Formula & Space group & Theory & Result & experimental value \\
\hline
SrIBr & #62 & hybrid DFT (HSE06) & computed E$_{g}$^dir 5.12 eV; computed SOC-corrected band gap 4.86 eV & optical gap 5.7 eV (78 K) \\
CoMn(PO$_{4}$)$_{2}$ & #11 & r²SCAN+U & computed E$_{g}$^dir 0.99 eV & - \\
Fe$_{7}$Ti$_{3}$O$_{15}$ & #9 & hybrid DFT (HSE06) & computed E$_{g}$^dir 1.27 eV & - \\
SrGaAlS$_{4}$ & #70 & hybrid DFT (HSE06) & computed E$_{g}$^dir 4.21 eV & - \\
Ca3SiO5 & P63mc & hybrid DFT (HSE06) & computed E$_{g}$^dir 4.38 eV & - \\
KIn$_{5}$S$_{7}$ & #11 & hybrid DFT (HSE06) & computed E$_{g}$^dir 2.23 eV; computed SOC-corrected band gap 2.00 eV & - \\
Mg(BF$_{4}$)F & #15 & hybrid DFT (HSE06) & computed E$_{g}$^dir 10.05 eV & - \\
Rb$_{2}$Sn(OH)$_{6}$ & #148 & hybrid DFT (HSE06) & computed E$_{g}$^dir 5.70 eV & - \\
chalcopyrite AgGaS$_{2}$ & - & hybrid DFT (HSE06) & computed E$_{g}$^dir 2.29 eV; computed SOC-corrected band gap 2.28 eV & band gap 2.67 eV (powder, UV-visible diffuse reflectance), band gap 2.64 eV (chalcopyrite, 298 K, direct) \\
C$_{6}$H$_{6}$ON$_{2}$S$_{2}$ & #4 & hybrid DFT (HSE06) & computed E$_{g}$^dir 2.67 eV & - \\
La2ZnNiO6 & R-3 & hybrid DFT (HSE06) & computed E$_{g}$^dir 2.77 eV; mass density 7.21 g/cm^3; ΔE vs. competing phases 48 meV per atom & - \\
GdNbO4 & C2/c & hybrid DFT (HSE06) & computed E$_{g}$^dir 5.38 eV & band gap 4.93 eV (monoclinic fergusonite, powder, UV-vis diffuse reflectance) \\
Bi$_{3}$InS$_{6}$ & #11 & r²SCAN+rVV10 & computed E$_{g}$^dir 1.51 eV & - \\
Ag$_{2}$CdGeTeSe$_{3}$ & #8 & hybrid DFT (HSE06) & computed E$_{g}$^dir 0.70 eV; computed SOC-corrected band gap 0.62 eV & - \\
MgSnN$_{2}$ & #33 & hybrid DFT (HSE06) & computed E$_{g}$^dir 2.27 eV; computed SOC-corrected band gap 2.27 eV & MgSnN2 (alloy, Fm-3m): band gap 2.3 eV \\
ordered Cd$_{0.2}$Zn$_{0.8}$O & #119 & HSE06+D3 & computed E$_{g}$^dir 1.93 eV; computed SOC-corrected band gap 1.92 eV; mass density 6.07 g/cm^3; ΔE vs. competing phases 41 meV per atom & - \\
HgCd$_{2}$Te$_{3}$ & #9 & DFT (r2SCAN) & computed E$_{g}$^dir 0.58 eV & - \\
ScInS$_{3}$ & #141 & hybrid DFT (HSE06) & computed E$_{g}$^dir 2.45 eV; computed SOC-corrected band gap 2.43 eV; mass density 3.63 g/cm^3; ΔE vs. competing phases 23 meV per atom & - \\
Ba$_{3}$In$_{2}$O$_{5}$F$_{2}$ & #139 & hybrid DFT (HSE06) & computed E$_{g}$^dir 4.30 eV; computed SOC-corrected band gap 3.22 eV & - \\
CaInI$_{3}$ & #63 & HSEsol & computed E$_{g}$^dir 3.58 eV; mass density 4.65 g/cm^3; ΔE vs. competing phases 19 meV per atom & - \\
GeS$_{2}$ & #137 & HSE06+D3 & computed E$_{g}$^dir 2.51 eV; computed SOC-corrected band gap 2.35 eV; mass density 3.53 g/cm^3; ΔE vs. competing phases 17 meV per atom & GeS2 (amorphous, glass): optical gap 3.2 eV (approximate); GeS2 (orthorhombic, Fdd2): density 2.94 g/cm³ (287 K) \\
Lu$_{8}$Ge$_{3}$VO$_{20}$ & #1 & hybrid DFT (HSE06) & computed E$_{g}$^dir 2.98 eV & - \\
Al$_{2}$Te$_{2}$Se & #9 & hybrid DFT (HSE06) & computed E$_{g}$^dir 2.92 eV & - \\
Gd$_{2}$WO$_{6}$ & #19 & hybrid DFT (HSE06) & computed E$_{g}$^dir 4.95 eV & - \\
Ge$_{4}$As$_{2}$Te$_{7}$ & #166 & hybrid DFT (HSE06) & computed E$_{g}$^dir 0.44 eV; computed SOC-corrected band gap 0.19 eV & - \\
Al$_{5}$Sb$_{3}$Te$_{3}$ & #25 & hybrid DFT (HSE06) & computed E$_{g}$^dir 1.59 eV; computed SOC-corrected band gap 1.42 eV & - \\
Y$_{2}$P$_{4}$O$_{13}$ & #20 & hybrid DFT (HSE06) & computed E$_{g}$^dir 7.66 eV & - \\
Ag$_{2}$CdSnSe$_{3}$S & #8 & r²SCAN+rVV10 & computed E$_{g}$^dir 0.24 eV & - \\
Cu$_{2}$SnTe$_{3}$ & #44 & hybrid DFT (HSE06) & computed E$_{g}$^dir 0.30 eV & - \\
Bi24TaAs7S48 & P1 & hybrid DFT (HSE06) & computed E$_{g}$^dir 1.49 eV & - \\
Cd4ZnO5 & R3m & hybrid DFT (HSE06) & computed E$_{g}$^dir 1.08 eV & Cd0.8Zn0.2O (alloy, Fm-3m): optical gap 2.52 eV (film, Optical gap) \\
ordered CuGa$_{0.5}$Al$_{0.5}$SeS & #5 & DFT (r2SCAN) & computed E$_{g}$^dir 1.34 eV & - \\